Computed values

Compound; Space group; System; experiment; Theory; Remark; Result
copper gold telluride CuAuTe; Cmcm, no. 63; (010)-oriented surface, d_slab = 17.7 Å; -; PBEsol; -; density of states within about 0.2 eV of the Fermi level 0.263 states/eV per atom
HfZr2CN2; Immm, no. 71; -; -; WC; -; calculated band gap 0.00 eV
Ge8S4TeSe3; Cm, no. 8; -; -; rev-vdW-DF2; -; energy of formation -0.28 eV per atom
gamma-tin difluoride(001) slab; P4_12_12, no. 92; d_slab = 6.1 Å; -; PBE0@PBE; -; calculated smallest direct gap 4.970 eV
Ge2Si5; Cm, no. 8; neutral point defect Ge_Si (site 2 of 10), 42 atoms per supercell; -; PBEsol; -; "mean outward shift of the defect site's first shell of neighbours 0.040 Å; largest shift of a host atom 0.041 Å"
Zr4AgCu intermetallic; C2/m, no. 12; (100)-oriented surface, d_slab = 5.7 Å; -; PBEsol; -; density of states within about 0.2 eV of the Fermi level 1.962 states/eV per atom
manganese iron germanide Mn2FeGe; Ama2, no. 40; (100)-oriented surface, d_slab = 6.2 Å; -; PBE; -; net moment 1.48 μB per atom
MgBi2TiS6; R3; Zn substituting for Bi (site 2 of 2), 1 in 6; -; PBE; doubtful: it includes the strain energy of another functional's geometry; substitution energy 0.69 eV
magnesium cobalt oxide MgCoO2; Pmn2_1, no. 31; -; -; PBE; not the ground state; largest spin moment on one atom 2.358 μB
RuCoSi4; C2/m; -; -; PBEsol; -; bulk modulus 193 GPa
titanium tantalum carbide TiTaC2; R-3m, no. 166; (10-10)-oriented surface, d_slab = 4.5 Å; -; PBE; doubtful: it includes the strain energy of another functional's geometry; surface energy 4.15 J/m²
MoSTe; -; point defect P_S in a sheet, 14.3% P-doped; -; HSE06; -; "calculated widest gap near the Fermi level 0.826 eV; calculated gap between filled and empty levels 0.645 eV; net spin moment of the cell 1 μB; largest spin moment on one atom 0.194 μB"
Sc3B2Al3N8; Pm, no. 6; -; -; PET-OMat-S (machine-learned potential); -; energy of formation -1.18 eV per atom
barium silver tin selenide BaAg2SnSe4; I222, no. 23; (010)-oriented surface, d_slab = 11.6 Å; -; r²SCAN+rVV10; -; electron affinity 4.25 eV
lead tin oxide PbSnO2; I-4m2, no. 119; neutral point defect V_O (site 3 of 4), 32-atom simulation cell, with respect to the elemental phases; -; MACE-MPA-0 (machine-learned potential); doubtful: it includes the strain energy of another functional's geometry; defect formation energy 3.32 eV
molybdenum monophosphide(11-20) slab; P-6m2, no. 187; d_slab = 6.5 Å; -; PBE; -; work function 4.55 eV
Pd3Cu intermetallic; I4/mmm, no. 139; neutral point defect V_Pd (site 1 of 2), 32 atoms per supercell; -; PBEsol; -; "mean outward shift of the defect site's first shell of neighbours -0.042 Å; largest shift of a host atom 0.081 Å"
molybdenum cobalt nickel silicide MoCoNiSi3; R3m, no. 160; (11-20)-oriented surface, d_slab = 3.8 Å; -; PBE; -; density of states within about 0.2 eV of the Fermi level 0.977 states/eV per atom
scandium platinum silicide Sc2Pt3Si2; Pbam, no. 55; -; -; PBE; -; density of states within about 0.4 eV of the Fermi level 0.236 states/eV per atom
cadmium mercury telluride Cd2HgTe3; P3m1, no. 156; point defect Tl_Hg, 1 in every 4 substituted; -; LDA; doubtful: the moment doesn't fit the electron count, so bands are partly filled on this k-mesh; calculated gap between filled and empty levels 0.000 eV
MgCd2Se3; P3m1; As substituting for Se (site 2 of 6), 1 in 18; -; PBE; -; "lattice constant a 4.329 Å; lattice constant c 21.31 Å; mean distance from the doped site to its 4 nearest neighbours 2.627 Å; change in volume per atom -0.086 %"
manganese germanide Mn3Ge; P6_3/mmc, no. 194; point defect Al_Ge, 1 in every 6 substituted; -; PBE; doubtful; "density of states within about 0.4 eV of the Fermi level 1.104 states/eV per atom; spin polarisation near the Fermi level 22.96 %; net spin moment of the cell 28.83 μB; largest spin moment on one atom 1.640 μB"
HfRu intermetallic; R-3m, no. 166; -; HfRu (Pm-3m): volume = 16.90 Å³/atom (diffraction); r2SCAN; -; volume 16.8 Å³ per atom
silicon(IV) oxide; -; (100) surface slab, around 8 angstroms thick, outermost oxygen swapped out for sulfur; -; PBEsol; -; electron affinity 3.66 eV
HfTiZr2O8; Fmm2; F substituting for O (4-fold site), 1 in 16; -; r2SCAN; doubtful: differences from other cells or methods may come from unequal k-meshes, smearings or other settings; largest spin moment on one atom 0.653 μB
NiSi2; Fm-3m; -; formation enthalpy = -0.299 eV/atom (298 K); LDA; doubtful: it includes the strain energy of another functional's geometry; energy of formation -0.43 eV per atom
ordered Al0.75Ga0.25P; P-43m, no. 215; point defect Ge_Ga, 1 in every 4 substituted; -; PBE+D3; doubtful: the moment doesn't fit the electron count, so bands are partly filled on this k-mesh; "net spin moment of the cell 0.702 μB; largest spin moment on one atom 0.069 μB"
ordered Ge0.5Si0.5O2(100) slab; Cmmm, no. 65; d_slab = 9.2 Å; -; HSE06@PBE; -; ionization potential 9.20 eV
Ge2BiSbTe4Se; Cm, no. 8; -; -; PBE; -; "mean distance from Te to its 2 nearest neighbours 2.940 Å; mean distance from Se to its 2 nearest neighbours 2.733 Å"
TiHfCN(11-20) slab; R3m, no. 160; d_slab = 7.8 Å; -; PBE; -; density of states within about 0.2 eV of the Fermi level 0.275 states/eV per atom
gallium aluminum oxide GaAlO3; R-3, no. 148; neutral point defect O_i, 40 atoms per supercell; -; PBEsol; -; largest shift of a host atom 0.725 Å
B1 lead monosulfide(110) slab; -; d_slab = 8.5 Å; PbS (Fm-3m): ionisation energy = 5 eV (photoemission threshold); HSE06; -; ionization potential 5.14 eV